Calculated properties

Cl₅Cs₂STa (space group I4mm) / r2SCAN / hole effective mass mh* harmonically averaged over directions 2.124 m₀
Au₅Mn (space group P6̄2m), applied [0001]–[11̄00] shear of +6.75% / r2SCAN / lowest q = 0 optical phonon frequency ν_opt (minus sign if imaginary) 41.65 cm-1
As₂B₃N (space group P3m1) / r2SCAN (remark: doubtful: it includes the strain energy of another functional's geometry) / formation energy per atom 0.10 eV atom⁻¹
Pt8NiPd (space group P4/m) / rev-vdW-DF2 / density of states within about 0.2 eV of the Fermi energy 1.723 states/eV per atom / degree of spin polarisation around EF -15.56 % / highest spin magnetic moment among all atomic sites 0.660 Bohr magnetons
Hf₄PdPt (space group P4/mmm) / PET-OMAD-S (machine-learned potential) / Hill-averaged shear modulus GH 50.04 GPa / Young's modulus E in the Hill approximation 134.1 GPa / C11 208.8 GPa / C12 108.3 GPa / C13 124.8 GPa / C33 142.5 GPa
W2TaMo3 (space group P4mm), on the lattice of Ti2TaMo3 / r2SCAN / 300 K lattice-scattering resistivity in the basal plane 5.260 μΩ-cm / phonon-limited resistivity along the c axis at 300 K 6.005 μΩ-cm / λ 0.253 / electronic mean free path ℓ at 300 K 18.30 nm
orthorhombic Ga₂Se₃ (space group Imm2) / PET-MAD-S 1.6 (machine-learned potential) / V/N 25.3 Å³ per atom [measured: Ga2Se3 (Cc): volume = 24.56 Å³/atom (diffraction)]
MoRh (space group P2/m) / r2SCAN / density of states within about 0.2 eV of the Fermi energy 0.720 states/eV per atom
P₂YZr (space group P4/mmm) / PBEsol / intrinsic resistivity at 300 K 21.6 μΩ-cm
ordered HgGeP₁.₅Sb₀.₅ (space group C2), lattice fixed to that of Hg₂Ge₂P₃As / PBEsol (remark: without LO-TO splitting) / top zone-centre optical mode 388 cm-1
ordered Mg₀.₅Cd₀.₅Te (space group Pmn2₁) / PBEsol / theoretical band gap 1.42 eV
AlCTaZr (space group P6₃mc), lattice fixed to that of TiTaAlC / HSE06 / theoretical band gap 0.00 eV
FeCo2AlC (space group P4/mmm), +1% biaxial strain in the (100) plane / r2SCAN / density of states within about 0.2 eV of the Fermi energy 0.449 states/eV per atom / degree of spin polarisation around EF -23.97 % / highest spin magnetic moment among all atomic sites 2.183 Bohr magnetons / strain energy 2.952 meV atom⁻¹ / average in-plane stress (tensile positive) 4.199 GPa
CsO₈S₂Y (space group P3̄m1), lattice fixed to that of CsScS₂O₈ / EV93 / theoretical band gap 5.53 eV
InSc₂Zr (space group P4/mmm) / PBEsol / incompressibility 77 GPa
PtS₆Se₂Sn₃ (space group P3m1) / r2SCAN+D3(BJ) / hole effective mass mh* harmonically averaged over directions 1.632 m₀
LaO₂ (space group I4/mmm), lattice fixed to that of LaN₂ / LDA / theoretical band gap 0.00 eV
Cu₃Si₂ (space group R3̄m), applied [0001]–[11̄00] shear of +2.25% / PET-OMAD-S (machine-learned potential) / lowest q = 0 optical phonon frequency ν_opt (minus sign if imaginary) 84.55 cm-1
AlF₆Y (space group Fm3̄m) / r2SCAN / average electron effective mass 0.62 m₀
CHf₃N₂ (space group Immm) / r2SCAN / lowest q = 0 optical phonon frequency ν_opt (minus sign if imaginary) 132.9 cm-1
Cd3Mg4S6Se (space group R3m) / r2SCAN / ε(0) 7.4
Pd₃Se₅Te (space group P3m1) / r2SCAN+D3(BJ) / V/N 20.4 Å³ per atom
NiTi (space group Pnma) / vdW-DF-cx / V/N 13.1 Å³ per atom [measured: NiTi (P21/m): volume = 13.73 Å³/atom (diffraction)]
RhCuAl2 (space group P4/mmm) / HSE06 / V/N 13.2 Å³ per atom
Y2ZrTaAs2 (space group Immm) / WC / density of states within about 0.4 eV of the Fermi energy 0.770 states/eV per atom
Zn3Al (space group I4/mmm) / PBEsol / intrinsic resistivity at 300 K 4.2 μΩ-cm
S₅SeSn₃ (space group R3) / optB88-vdW / C13 17.50 GPa / C33 31.06 GPa / C44 10.92 GPa / Poisson's ratio from the Hill-averaged bulk and shear moduli 0.255
Mg₂O₇SrTi₂ (space group Imm2) / r2SCAN (remark: without LO-TO splitting) / top zone-centre optical mode 781 cm-1
Cl₂Hg₃Se₂ (space group I2₁3) / MACE-MPA-0 (machine-learned potential) / V/N 29.5 Å³ per atom [measured: volume = 26.56 Å³/atom (diffraction)]
Ti3Pd5 (space group P4/mmm), +3% biaxial strain in the (001) plane, other dimensions held / MEAM (force field) (remark: without LO-TO splitting) / top zone-centre optical mode 246 cm-1
Mg3SSe2 (space group Immm) / PBEsol / V/N 19.3 Å³ per atom
InSc₂Zn (space group P4/mmm) / WC / density of states within about 0.2 eV of the Fermi energy 0.769 states/eV per atom / Fermi velocity averaged over the Fermi surface 2.785 10⁵ m/s